First-principles data

- CoNiSi4 in P4/mmm, -1.5% biaxial strain in the (001) plane: CHGNet 0.3.0 (machine-learned potential) cell volume per atom 13 Å³ per atom
- FeCoNi in P2/m, ε = +1.6% along [001], all other strain components zero: PBE calculated bandgap 0.0 eV
- ordered NiGe₀.₅Si₀.₅ in P2₁/m, under biaxial strain of -1.6% in the (100) plane: PBEsol calculated bandgap 0.0 eV
- YAl2GaN4 in Cmmm, +1.5% biaxial strain in the (010) plane: PBE electron effective mass 0.20 m_0
- YAl₅N₆ in C2/m: TPSS electron effective mass 0.38 m_0
- GaSbSe₂Te in R3m: LDA cell volume per atom 25 Å³ per atom
- K2SbNbO6 in P4/mmm: PBEsol (remark: doubtful) hole effective mass (harmonic mean over directions) 1.221 m_0
- Li₂Mg₂CO in R3m: PBEsol elastic modulus C44 68.39 GPa
- fluorite-type LuH₂: PBEsol near-Fermi-level density of states (DOS, window half-width ≈ 0.2 eV) 0.192 states/eV per atom, mean carrier speed at the Fermi energy 7.194 10⁵ m/s, orientationally averaged unscreened plasma frequency 5.124 eV, ⟨ρλ⟩ (orientational average) 13.77 10⁻¹⁶ Ω m²
- LaGe in Pnma: PET-OMat-S (machine-learned potential) formation energy per atom -0.9 eV/atom
- LiHgC₁₂ in P6/mmm: PBE (remark: doubtful: it relaxed to a cell whose proportions differ from the given one's by over 8%) cell volume per atom 13 Å³ per atom
- spinel CuV₂S₄: MACE-MPA-0 (machine-learned potential) cell volume per atom 17 Å³ per atom
- B3 AlSb, under biaxial strain of -1.5% in the (001) plane: LDA ε(0) 13 [experiment: unstrained AlSb (F-43m): static permittivity = 12.04]
- Ta2ZrC3 in Immm: PET-OMAD-S (machine-learned potential) formation energy per atom -0.8 eV/atom
- ordered Si₀.₅Ge₀.₂₅Sn₀.₂₅ in P4̄m2, under uniaxial strain of -1% in the [001] direction: GFN1-xTB (tight binding) cell volume per atom 25 Å³ per atom
- SrInVO4 in I4mm: CHGNet 0.3.0 (machine-learned potential) (remark: without LO-TO splitting) top zone-centre optical mode 463 cm^-1